Formula; Symmetry; Method; V/N [Å³/atom]; lab value
B2 YMg; Pm-3m; r2SCAN; 27.8; volume 27.65 Å³/atom (diffraction)
2H-copper gallium oxide; P63/mmc; PBEsol; 10.9; CuGaO2 (R-3m): volume 11.32 Å³/atom (diffraction)